Calculated properties

When Be11Ce2Fe6 (No. 166) (compare: mixture) is calculated with LDA against the same mixture relaxed again, the LDA energy relative to the mixture of competing phases is 139 meV per atom. We ran r²SCAN+U on the (001) surface of CdFe2SnO6 (Pbcm) (remark: may be polar) and found that its E_surf is 1.38 J/m2. We ran r²SCAN+rVV10 on In2S5Sn2 (No. 11) and found that its ΔE_f is -0.65 eV atom⁻¹. We ran r²SCAN+U on F7Ni2Y (No. 14) and found that its theoretical density is 4.84 g cm⁻³ and its signed distance to the hull of all other phases (positive above) is 23 meV per atom. We ran r²SCAN+rVV10 on HfMoSe6Ta (No. 5) and found that its calculated electronic band gap is 0.21 eV. We ran HSEsol on CsTaTe3 (No. 186) and found that its theoretical density is 6.54 g cm⁻³ and its signed distance to the hull of all other phases (positive above) is 16 meV per atom. When Ti4Fe8Sn3Sb (Pm-3m) is calculated with DFT (r2SCAN), the incompressibility is 133 GPa. We ran DFT (r2SCAN) on AuMnNbSiSn (No. 11) and found that its ΔE_f is -0.23 eV atom⁻¹. When LiMn3AlO8 (R-3m) is calculated with hybrid DFT (HSE06), the magnetic moment per atom is 0.00 μB per atom. When Br6PoRu (No. 163) is calculated with HSE06+D3, the ΔE_f is -0.44 eV atom⁻¹. We ran r²SCAN+DMFT at 600 K, paramagnetic on TlRhO3 (Cmcm) (double counting: following, bands: r2scan, kelvin: 600) and found that its largest long-lived local moment of the paramagnet along a single axis from dynamical mean-field theory is 0.05 μB and its largest equal-time local moment along one axis in DMFT is 1.12 μB. We ran DFT (r2SCAN) on AuFeSi2 (No. 123) and found that its ΔE_f is 0.23 eV atom⁻¹. We ran DFT (r2SCAN) on BaCr2S5Sn (No. 139) and found that its theoretical density is 3.57 g cm⁻³, its signed distance to the hull of all other phases (positive above) is 236 meV per atom, its cohesive energy per atom is 4.03 eV atom⁻¹ and its N(E_F) is 0.12 per eV per atom. We ran r²SCAN+rVV10 on CrGaGeS5 (No. 31) and found that its average volume per atom is 21.8 Å3/atom. When BCr6 (No. 63) is calculated with DFT (r2SCAN), the site magnetic moment (max.) is 2.30 μB, the μ_0M_s is 0.00 T, the abs((N_↑ − N_↓)/(N_↑ + N_↓)) at E_F is 0.00 % and the energetic preference for ferromagnetism over the lowest-lying alternative ordering is -165 meV per magnetic atom. We ran DFT (r2SCAN) on YIn4N5 (P21) and found that its ΔE_f is -0.42 eV atom⁻¹. When a (010)-oriented surface of Cd2MnO4 (No. 55) is calculated with r²SCAN+U, the E_surf is 1.36 J/m2. We ran DFT (r2SCAN) on Cu3O3Sc (No. 17) and found that its theoretical density is 5.54 g cm⁻³, its signed distance to the hull of all other phases (positive above) is 78 meV per atom and its cohesive energy per atom is 5.09 eV atom⁻¹. We ran DFT (r2SCAN) on a (111)-oriented surface of post-aragonite calcium carbonate (No. 59) and found that its E_surf is 0.22 J/m2. In experiments on CaCO3 (R-3c), the surface energy is 0.23 J/m² (experimental). We ran DFT (r2SCAN) on Cs2S4SiZn (No. 5) and found that its magnetic moment per atom is 0.00 μB per atom. We ran DFT (r2SCAN) on Ba4FFeHfMnO11Ta (No. 131) and found that its theoretical density is 7.41 g cm⁻³ and its cohesive energy per atom is 6.19 eV atom⁻¹. We ran DFT (r2SCAN) on a (101)-oriented surface of GaGeMn2 (No. 123) and found that its E_surf is 1.11 J/m2. When InSbSn3 (No. 12) is calculated with r²SCAN+rVV10, the theoretical density is 5.63 g cm⁻³, the signed distance to the hull of all other phases (positive above) is 40 meV per atom, the cohesive energy per atom is 3.21 eV atom⁻¹ and the N(E_F) is 0.00 per eV per atom. We ran DFT (r2SCAN) on MnS3V2 (No. 167) and found that its ΔE_f is -1.23 eV atom⁻¹. We ran DFT (r2SCAN) on SrZrO3 (Imma) and found that its average volume per atom is 13.9 Å3/atom. As measured, SrZrO3 (Pnma) has a volume of 13.79 Å³/atom (diffraction). We ran r²SCAN+rVV10 on Ga2Ni3Sb4 (No. 11) and found that its ΔE_f is -0.24 eV atom⁻¹. We ran DFT (r2SCAN) on BaLi2Mn4N4 (No. 139) and found that its theoretical density is 5.30 g cm⁻³, its signed distance to the hull of all other phases (positive above) is 36 meV per atom and its cohesive energy per atom is 3.99 eV atom⁻¹. When IrMn2 (No. 123) is calculated with DFT (r2SCAN), the site magnetic moment (max.) is 3.91 μB, the μ_0M_s is 0.00 T, the abs((N_↑ − N_↓)/(N_↑ + N_↓)) at E_F is 0.00 % and the energetic preference for ferromagnetism over the lowest-lying alternative ordering is -273 meV per magnetic atom. We ran DFT (r2SCAN) on As4CdTh4Y (No. 87) and found that its ΔE_f is -1.26 eV atom⁻¹. When IrLi4O4 (No. 87) is calculated with r²SCANh, the magnetic moment per atom is 0.00 μB per atom. When C2Mn2Ta (No. 166) is calculated with DFT-PBEsol, the incompressibility is 225 GPa. We ran r²SCAN+rVV10 on P3Re2Ru (No. 62) and found that its average volume per atom is 13.5 Å3/atom.